* Al2TeS2 in I41md, (110) surface: r²SCAN+rVV10 ionization energy 5.6 eV
* BeSiAs$_{2}$ in Pna2$_{1}$: HSE calculated minimum vertical gap between the valence and conduction bands 1.32 eV, calculated band-gap energy (incl. SOC) 1.21 eV, density ρ 4.12 g/cc, formation energy with respect to competing phases 14 meV atom⁻¹
* CsBaTa3Ru8In2Sn5 in P-4m2: r²SCAN+rVV10 ΔH$_{f}$ -0.3 eV/atom
* Ba$_{14}$PbBi$_{6}$In$_{6}$UO$_{42}$ in R-3: r²SCANh ΔH$_{f}$ -2.3 eV/atom
* Hf$_{7}$V$_{9}$Si$_{8}$ in P4mm: r²SCAN K$_{0}$ 173 GPa
* MnSn$_{3}$ in P-1: r²SCAN (remark: the magnetic order is undecided) largest atom-resolved magnetic moment 3.76 μB, spontaneous magnetization 0.00 T, absolute DOS spin polarization at E$_{F}$ 0.00 %, magnetic energy difference ΔE = E$_{other}$ − E$_{FM}$ (lowest-energy other order) -2 meV per magnetic atom
* Ni$_{6}$GaTe$_{2}$ in Cmmm: r²SCAN modulus of rigidity (G) 50 GPa, Young modulus 131 GPa
* Al$_{3}$H$_{4}$F$_{5}$ in C2/c: r²SCAN E$_{ST}$ (hole) 0.56 eV, self-trapped hole level depth 3.04 eV
* MgPd$_{2}$As in Pnma: r²SCAN ΔH$_{f}$ -0.6 eV/atom
* Li$_{2}$BeGeS$_{4}$ in I-4: r²SCAN ΔH$_{f}$ -1.1 eV/atom
* Na2Se2O5 in P21/m, (001) surface: r²SCAN surface energy σ 0.1 J/m²
* K$_{6}$Bi$_{2}$O(011) slab in Amm2: r²SCAN+rVV10 surface energy σ 0.3 J/m²
* NaHg$_{2}$AlO$_{4}$ in P2/c: r²SCAN formation energy with respect to competing phases 70 meV atom⁻¹
* BaCe$_{2}$O$_{4}$(131) slab in Cmcm: r²SCAN surface energy σ 0.8 J/m²
* VWAs4 in C2/m, (001) surface, slab: large: learned potential, on a structure that it relaxed and DFT didn't E$_{ads}$(H) from an ML potential on its own relaxed geometry without DFT relaxation 0.02 eV, CO adsorption energy from a machine learning potential (structure relaxed with that potential, not DFT) -0.79 eV, adsorption energy difference (H minus CO) from a machine-learning interatomic potential at its own optimized geometry without DFT reoptimization 0.81 eV
* Pd$_{9}$Au$_{2}$Hg$_{2}$InSb$_{2}$(010) slab in Cmmm: the study of adsorption in BEEF-vdW (on RPBE's structures) σ$_{BEEF}$-vdW(ΔE$_{ads}$(O)) 0.19 eV, Bayesian error estimate for the OOH adsorption energy (BEEF-vdW) 0.28 eV, standard deviation of E$_{ads}$(O) − E$_{ads}$(OOH) over the BEEF-vdW ensemble 0.14 eV
* L21 Ru$_{2}$VGa: r²SCAN+rVV10 volume per atom 13 Å³ per atom
* Cs$_{3}$Ir$_{6}$Ge$_{5}$Si(001) slab in Imm2: r²SCAN surface energy σ 0.3 J/m²
* La$_{15}$AgCu$_{16}$O$_{48}$ in Cm: r²SCAN+U calculated VBM–CBM gap 0.5 eV
* rock-salt titanium(IV) carbide: GGA-PBEsol ΔH$_{f}$ -0.9 eV/atom; vs observed: formation enthalpy = -184.1 kJ/mol (NaCl type, 298 K)
* Ba2SrH4(CN2) in P4/mbm: PBEsol ΔSCF, scaled to measurement estimated E$_{abs}$ (Ce³⁺, lowest 4f→5d) 2.09 eV
* CoSbSe in P2$_{1}$3: r²SCAN+rVV10 net magnetization 0.0 μ_B/atom
* Er$_{2}$CdS$_{4}$ in Fd-3m: HSE (remark: 4f levels left out) calculated minimum vertical gap between the valence and conduction bands 2.10 eV; vs observed: optical gap = 1.8 eV (spinel, approximate, optical absorption)
* TaMoN$_{2}$ in P6$_{3}$/mmc: r²SCAN volume per atom 10 Å³ per atom